MS2 run on SnSc₄Se₃ [Cmmm, no. 65], using the Sc₄GeSe₃ cell parameters finished: calculated band-gap energy = 0.00 eV
HSE06@PBE run on AlInN₂ [P3m1, no. 156] finished: calculated band-gap energy = 1.70 eV [experiment: Al0.5In0.5N (alloy, wurtzite, P63mc): optical gap = 2.56 eV (film, sputtered on sapphire, degenerate n-type 10^20-10^21 cm-3, Burstein-Moss shifted)]
DFT-r2SCAN run on AuAgBa₄O₆ [Cmcm, no. 63], P = 5 GPa finished: calculated band-gap energy = 2.04 eV
DD-RSH-CAM run on Al₇As₄Sb₃ [R3, no. 146] finished: calculated band-gap energy = 1.91 eV [experiment: Al7As4Sb3 (alloy, F-43m): band gap = 1.64 eV (film, photocurrent spectrum)]
optB88-vdW run on K2CoTe2 [Ibam], spins ferromagnetic finished: calculated band-gap energy = 0.00 eV
DFT-PBEsol run on purple gold (AuAl₂), +1% axial strain in the [110] direction finished: calculated band-gap energy = 0.00 eV [experiment: unstrained AuAl2 (Fm-3m): band gap = 0 eV (a metal, no gap)]
DFT-HSE06 run on LaTaO₄ (lanthanum tantalate) [Pbca, no. 61] finished: calculated band-gap energy = 4.14 eV
OFR2 run on Cu3In2Sb [P4/mmm] finished: calculated band-gap energy = 0.00 eV